compound, symmetry, case, theory, remark, result, measured
NaCl-type magnesium selenide, -, -, PBEsol, -, bulk modulus K 65 GPa, "bulk modulus 62.8 GPa (powder, energy-dispersive X-ray diffraction under pressure)"
HfZrNb2Sn2, Fmm2, -, PBEsol, -, V/N 20.5 Å³ per atom, -
Bi2 Hf6 Si1, #157, "neutral Bi vacancy defect, 27-atom supercell", r²SCAN, -, average outward displacement of the defect's nearest neighbors -0.064 Å; displacement d_max of the most displaced host atom 0.183 Å, -
Pt1 Sb1 Yb1, #216, "(110) face, 4.6 Å slab", SOGGA, -, E_vac − EF 3.34 eV, -
Ba2 H6 Li1 Na1, #123, "substitutional Ca impurity at the Na site, site fraction 1/4", PBEsol, doubtful, M_tot per cell 0.184 μB; largest on-site spin moment 0.011 μB, -
Ag3 Ba2 In6, #189, "(10-10) face, 22.3 Å slab", r²SCAN, doubtful, density of states within about 0.2 eV of the Fermi energy 0.395 states/eV per atom, -
Nb4W2Mo3, P-3m1, "Sc substituting for Nb (14-fold site), 1 in 16", PBEsol, -, energy of substitution 0.97 eV, -
Cu1 Mn1 Rh1 Se4, #74, -, r2SCAN-L, not the ground state, density of states within about 0.4 eV of the Fermi energy 0.371 states/eV per atom; spin polarisation near the Fermi level 43.46 %; largest on-site spin moment 3.307 μB, -
InAl5As6, R3, "neutral As vacancy (site 4 of 4), 24-atom cell", r²SCAN, doubtful, theoretical maximum gap around the Fermi energy 0.387 eV, -
Hg1 Sb2, #164, "neutral Hg vacancy defect, 27-atom cell, Sb-rich growth conditions", HSE06, doubtful: it includes the strain energy of another functional's geometry, energy of formation 0.24 eV, -
Co2Ni6SiGe3, Pm, "neutral Co vacancy (next to 5 Ge and 8 Ni), 24-atom cell, from the pure elements", HSE06, doubtful: it includes the strain energy of another functional's geometry, energy of formation -0.23 eV, -
Hf4 Mn1 Rh3, #123, "(110) face, 4.5 Å slab", HSE06, -, total magnetic moment per atom 0.32 μB/atom, -